Calculated properties

crystal & symmetry & system & method & remark & result & measured \\
\hline
Cu3 F2 O2 & P2₁/c & (010) surface plane, 12.0 Å slab & HSE06 hybrid DFT & - & electron affinity 4.0 eV & - \\
Ag5 Au5 Sn2 & C2/m & Pd replacing Au (Pd(Au)) (next to 7 Ag, 3 Au and 2 Sn), substitution level 1/15 & HSE06 hybrid DFT & doubtful & substitution energy E_sub -0.6 eV & - \\
Mg2Pd3Cu3 & Pmmm & - & r2SCAN meta-GGA & - & density of electronic states g(E) within roughly 0.4 eV on either side of the Fermi level 0.237 states/eV per atom & - \\
C6 Si5 Sn1 & Pmm2 & neutral Si-on-C antisite (Si(C)) (site 1 of 4), 48-site supercell & HSE06 hybrid DFT & - & average outward displacement of the defect's nearest neighbors 0.247 Å; max. displacement of host atoms 0.276 Å & - \\
Pt2Pd3 & I4/mmm & neutral Pd vacancy (next to 4 Pd and 8 Pt), 25-atom cell & r2SCAN meta-GGA & - & average outward displacement of the defect's nearest neighbors -0.062 Å; max. displacement of host atoms 0.090 Å & - \\
ordered Hf₁.₅Zr₃Ti₁.₅FeSe₂ & P31m & - & mBEEF & doubtful: it includes the strain energy of another functional's geometry & enthalpy of mixing ΔH_mix from the P31m end members Hf₃Zr₃FeSe₂ and Zr₃Ti₃FeSe₂ 23.24 meV/atom & - \\
Ag1 Cu5 O2 & Cm & - & r²SCAN+D4 & doubtful: it includes the strain energy of another functional's geometry & ΔHf -0.2 eV atom⁻¹ & - \\
Sb₂OS₂ (antimony oxysulfide) & C2/m & - & DFT (PBEsol) & - & ΔHf -0.7 eV atom⁻¹ & - \\
Hg2 Te3 Zn1 & P3m1 & (112̄0) surface plane, 4.5 Å slab & r²SCAN+D3(BJ)-ATM & - & γ_surf 0.2 J/m2 & - \\
Cl2 P1 Rh1 & - & Si replacing P (Si(P)) in a sheet, substitution level 1/9 & MS1 & - & computed largest energy gap near the Fermi level 1.974 eV; computed gap between the highest occupied and lowest unoccupied levels 0.000 eV & - \\
Ti3Nb2Al2 & R-3m & - & PET-OMAD-S (machine-learned potential) & - & ΔHf -0.2 eV atom⁻¹ & - \\
Pb1 S1 Se1 Sn1 & R3m & (112̄0) surface plane, 10.5 Å slab & r2SCAN meta-GGA & doubtful: the cells may differ in a second way, such as a distortion that only some of them made, so their differences needn't come from the stated change & γ_surf 0.3 J/m2 & - \\
ordered Sn₀.₄Ge₀.₆S₀.₂Te₀.₁Se₀.₇ & Pm & - & DFT (PBEsol) & - & average distance between Se and its 3 nearest neighbours 2.729 Å; average distance between Te and its 3 nearest neighbours 2.842 Å & - \\
Ag3 Cu2 & P4/nmm & (101) surface plane, 11.2 Å slab & r2SCAN meta-GGA & - & nearest-neighbor distance averaged over all atoms 2.639 Å; z_max − z_min of the slab's atomic positions 10.90 Å; shortest interatomic distance 2.397 Å & - \\
ordered InSe₀.₇₅S₀.₂₅ & Pm & 2D slab, 1-layer-thick film & r²SCAN+D3(BJ) & - & computed minimum direct energy gap 2.152 eV & - \\
Ag3PS4 & Pmn21 & Bi substituting for S (site 2 of 3), 1 in 16 & HSE06 hybrid DFT & - & substitution energy E_sub 2.4 eV & - \\
ordered BiInTe₂.₅S₀.₅ & Pm & - & DFT-LDA & - & ΔHf -0.3 eV atom⁻¹ & - \\
YCoC & P42/mmc & O substituting for C, 1 in 8 & r2SCAN meta-GGA & doubtful & net spin magnetic moment per cell 8.727 μ_B & - \\
A15 Nb3Sn & Pm-3n & Zr substituting for Nb, 1 in 24 & SevenNet-0 (machine-learned potential) & - & substitution energy E_sub -0.1 eV & - \\
Cu1 Ir2 Ta1 & I4/mmm & - & rev-vdW-DF2 & - & density of electronic states g(E) within roughly 0.2 eV on either side of the Fermi level 0.514 states/eV per atom; Fermi-surface average of vF 5.433 10⁵ m/s & - \\
S3 Sb1 Sc1 & P2₁/m & - & PET-MAD-S 1.6+D3(BJ) (machine-learned potential) & - & ΔHf -1.3 eV atom⁻¹ & - \\
Mo1 Ta5 & P4/mmm & (110) surface plane, 6.9 Å slab & r²SCAN+SOC & - & density of electronic states g(E) within roughly 0.2 eV on either side of the Fermi level 1.197 states/eV per atom & - \\
Ag5 Cu3 & Cm & neutral vacancy on the Ag sublattice (V(Ag)) (site 2 of 4), 32-site supercell & DFT-LDA & - & density of electronic states g(E) within roughly 0.4 eV on either side of the Fermi level 0.287 states/eV per atom & - \\
Ga2 Ir2 Mg1 Sc1 & P3̄m1 & (112̄0) surface plane, 6.5 Å slab & HSE06 hybrid DFT & doubtful: it includes the strain energy of another functional's geometry & γ_surf 1.7 J/m2 & - \\
Zr4TiN5 & I4/m & neutral Zr vacancy, 30-atom cell & r²SCAN+SOC & - & density of electronic states g(E) within roughly 0.4 eV on either side of the Fermi level 0.271 states/eV per atom & - \\
Ta2MnRu & P4/mmm & (110) surface, 4.3 Å film & r2SCAN meta-GGA & - & total magnetic moment per atom 0.3 μ_B/atom & - \\
Sr3CaAl8 & P3m1 & Sn substituting for Al (site 1 of 4), 1 in 24 & optB86b-vdW & - & density of electronic states g(E) within roughly 0.4 eV on either side of the Fermi level 0.499 states/eV per atom & - \\
Ti₂InN MAX phase & - & Sb replacing Ti (Sb(Ti)), substitution level 1/16 & r²SCAN+SOC & - & density of electronic states g(E) within roughly 0.4 eV on either side of the Fermi level 0.531 states/eV per atom & - \\
Al2 B1 Ga2 P5 & Cm & - & PET-OMat-S (machine-learned potential) & - & V/N 19 Å^3/atom & - \\
Ag2 Ga1 Sc4 Zn1 & R3̄m & (112̄0) surface plane, 11.8 Å slab & HSE06 hybrid DFT & - & computed band gap 0.0 eV & - \\
Br3 I1 Na1 & P1̄ & (100) surface plane, 11.1 Å slab & PET-OMat-S (machine-learned potential) & - & γ_surf 0.1 J/m2 & - \\
GaS (gallium monosulfide) & R3̄m & - & DFT-LDA & - & computed largest energy gap near the Fermi level 1.385 eV; computed gap between the highest occupied and lowest unoccupied levels 1.385 eV & GaS (3-layer polytype, R-3m): band gap = 2.55 eV (film, room-temperature photoluminescence) \\